{"compound": "rock-salt InP", "expt.": "InP (F-43m): volume = 25.03 Å³/atom (diffraction)", "method": "r²SCAN+D4", "V/N [Å3/atom]": 20.5}
{"compound": "Al₅RhTi", "space_group": "P4/mmm, #123", "method": "LDA", "V/N [Å3/atom]": 15.5}
{"compound": "MoZr₃", "space_group": "Immm, #71", "method": "HSE06", "V/N [Å3/atom]": 21.1}
{"compound": "AgNi₂Y₃", "space_group": "P4/mmm, #123", "method": "HSE06", "V/N [Å3/atom]": 20.8}
{"compound": "HfCa₂Se₄", "space_group": "I4/mmm, #139", "method": "r2SCAN", "V/N [Å3/atom]": 28.0}
{"compound": "MgCaSb", "space_group": "I4/mmm, #139", "method": "PET-OMat-S (machine-learned potential)", "V/N [Å3/atom]": 27.0}
{"compound": "Ga5P3Sb2", "space_group": "R3m", "system": "+1.6% uniaxial strain along [11-20]", "method": "r2SCAN", "V/N [Å3/atom]": 23.7}
{"compound": "CdSnSeTe", "space_group": "P6₃mc, #186", "method": "rVV10", "V/N [Å3/atom]": 34.5}
{"compound": "In₂ScYN₄", "space_group": "I4/mmm, #139", "system": "under an applied pressure of 8 GPa", "method": "HSE06", "V/N [Å3/atom]": 12.3}
{"compound": "fcc Ir", "space_group": "Fm3̄m, #225", "expt.": "volume = 14.15 Å³/atom (diffraction)", "method": "r²SCAN+rVV10", "V/N [Å3/atom]": 14.2}
{"compound": "SnGe₃Si₆", "space_group": "R3m, #160", "method": "GFN1-xTB (tight binding)", "V/N [Å3/atom]": 23.5}
{"compound": "Mn₂Ge", "space_group": "P6₃/mmc, #194", "system": "biaxially strained by +0.5% in the (0001) plane", "method": "r²SCAN+rVV10", "V/N [Å3/atom]": 13.7}
{"compound": "Rb₄SeTe", "space_group": "R3̄m, #166", "method": "r2SCAN", "V/N [Å3/atom]": 47.7}
{"compound": "Fe2Co2Ni3Pt", "space_group": "Fmmm", "method": "PBEsol", "V/N [Å3/atom]": 11.3}
{"compound": "B3 AlSb", "system": "under an applied pressure of 1 GPa", "expt.": "AlSb (F-43m) at ambient pressure: volume = 28.86 Å³/atom (diffraction)", "method": "HSE06", "V/N [Å3/atom]": 28.9}
{"compound": "TaGaBa₂O₆", "space_group": "Fm3̄m, #225", "method": "PET-MAD-S 1.6 (machine-learned potential)", "V/N [Å3/atom]": 13.1}
{"compound": "cubic CaSiO3 perovskite", "space_group": "Pm-3m", "system": "+1% uniaxial strain along [001]", "expt.": "unstrained CaSiO3 (P-1): volume = 13.26 Å³/atom (diffraction)", "method": "PBEsol", "V/N [Å3/atom]": 9.2}
{"compound": "Zn₂BeCdO₄", "space_group": "I4̄2m, #121", "method": "PBEsol", "V/N [Å3/atom]": 11.0}
{"compound": "ScYCa₄S₆", "space_group": "C2/m, #12", "method": "r2SCAN", "V/N [Å3/atom]": 21.5}
{"compound": "Nb", "space_group": "Fddd", "system": "+1.5% biaxial strain in the (010) plane", "expt.": "unstrained Nb (Im-3m): volume = 17.98 Å³/atom (diffraction)", "method": "PBEsol", "V/N [Å3/atom]": 18.0}
{"compound": "Be₄Te₃Se", "space_group": "Amm2, #38", "method": "PBEsol", "V/N [Å3/atom]": 21.7}
{"compound": "Zn₂Ag₂Y", "space_group": "I4/mmm, #139", "method": "HSE06", "V/N [Å3/atom]": 19.8}
{"compound": "Sn₈GeSi", "space_group": "I4̄, #82", "method": "HSE06", "V/N [Å3/atom]": 32.1}
{"compound": "Cr2Mn3Al", "space_group": "P4/mmm", "system": "at 5 GPa", "method": "HSE06", "V/N [Å3/atom]": 10.9}